DFT results

Fe₂Pt₂Co (I4mm) by HSE06 => volume 13.6 A^3/atom
Al₂Se₂S (Cm) by HSE06+D3(BJ) => volume 20.8 A^3/atom
HfCu₂P₂ (P3̄m1), under 8 GPa pressure by HSE12s => volume 14.7 A^3/atom
ordered VGe₀.₅Sn₀.₅ (Pmm2) by rev-vdW-DF2 => volume 19.6 A^3/atom
rammelsbergite (NiAs2) (Pnnm) by TM => volume 15.9 A^3/atom [experimental value: volume 16.29 Å³/atom (diffraction)]
tungstenite (WS₂) (P6₃/mmc), under 4.5 GPa pressure by rev-vdW-DF2 => volume 16.8 A^3/atom [experimental value: WS2 (P63/mmc) at ambient pressure: volume 17.68 Å³/atom (diffraction)]
tetragonal BaO₂, ε_[110] = -1.5%, uniaxial by HSE06 => volume 16.4 A^3/atom [experimental value: unstrained BaO2 (I4/mmm): volume 16.52 Å³/atom (diffraction)]
VNb₂TaN₄ (P3m1) by r2SCAN => volume 10.3 A^3/atom
HfSn₃O₈ (Cmmm) by HISS+SOC => volume 12.0 A^3/atom
HfLiNO (Pmmn) by SevenNet-l3i5+D3(BJ) (machine-learned potential) => volume 10.5 A^3/atom
BaB₂C₂ (I4/mcm) by r2SCAN => volume 13.3 A^3/atom
ordered Cd₀.₇₅Zn₀.₂₅S₀.₅Te₀.₅ (R3m) by HSE06 => volume 28.6 A^3/atom
NiPt₂Fe (P4/mmm), (001) in-plane biaxial strain of +1% by r2SCAN => volume 13.6 A^3/atom
Ge (Pbam) by r2SCAN+rVV10 => volume 23.5 A^3/atom [experimental value: Ge (Fd-3m): volume 22.64 Å³/atom (298 K, diffraction)]
ordered LaGaTe₀.₅Se₁.₅ (Pm) by HSE06 => volume 25.8 A^3/atom
SnAu₆Sb (Fm3̄m) by mBEEF => volume 18.6 A^3/atom
ordered Ga₀.₅Al₀.₅Sb (P2/m) by r2SCAN => volume 29.7 A^3/atom
AuNaRb₂O (P4/mmm) by LDA => volume 26.0 A^3/atom
RuNiPd₈V₂ (C2/m) by r2SCAN => volume 14.0 A^3/atom
ordered Zr₀.₅Ti₀.₅Ta₅ (C2/m) by SevenNet-l3i5 (machine-learned potential) => volume 18.5 A^3/atom
NbK₃O₄ (I4/mmm) by MACE-MPA-0 (machine-learned potential) => volume 16.8 A^3/atom
K2CdTe2 (Ibam) by PET-OMAD-S+D3(BJ) (machine-learned potential) => volume 34.6 A^3/atom
ordered Zr₀.₅Ti₀.₅Ni₂Si₂ (Cmmm) by MACE-MPA-0 (machine-learned potential) => volume 13.4 A^3/atom
MgHgZnTe3 (Cm) by PBEsol => volume 31.8 A^3/atom